DFT results

| formula | space group | system | lab value | method | cell volume per atom [Å3/atom] |
|---|---|---|---|---|---|
| tetragonal NbO6Pb2Sn | P4/mmm | pressurized to 10 GPa | - | AM05 | 13 |
| simple cubic germanium | - | - | Ge (Fd-3m): volume 22.64 Å³/atom (298 K, diffraction) | MACE-MPA-0 (machine-learned potential) | 20 |
| trigonal ordered InSe0.625S0.375 | P3m1 | - | - | MACE-MPA-0+D3(BJ) (machine-learned potential) | 29 |
| rock-salt SiC | Fm-3m | +3% biaxial strain in the (001) plane | unstrained SiC (24-layer polytype, R3m): volume 10.37 Å³/atom (diffraction) | non-SCC DFTB (tight binding) | 12 |
| MoReS6 | P4/m | at 4 GPa | - | PBEsol | 20 |
| stage-1 rubidium graphite | - | - | - | PBE | 14 |
| monoclinic S5TeZn6 | Cm | uniaxial strain ∥ [100]: +1% | - | PBE | 22 |
| monoclinic ordered PbSn2S1.5Se1.5 | Pm | uniaxial strain ∥ [001]: -0.5% | - | PBE | 27 |
| CrB-type CuZr | - | - | - | PET-OMat-S (machine-learned potential) | 18 |
| trigonal CrN3Ti2 | P-3m1 | uniaxial strain ∥ [0001]: +1.5% | - | PBE | 9 |
| tetragonal manganese nickel nitride (Mn3NiN) | P4/mmm | uniaxial strain ∥ [110]: -0.5% | unstrained Mn3NiN (Pm-3m): volume 11.74 Å³/atom (diffraction) | PET-OMat-S (machine-learned potential) | 11 |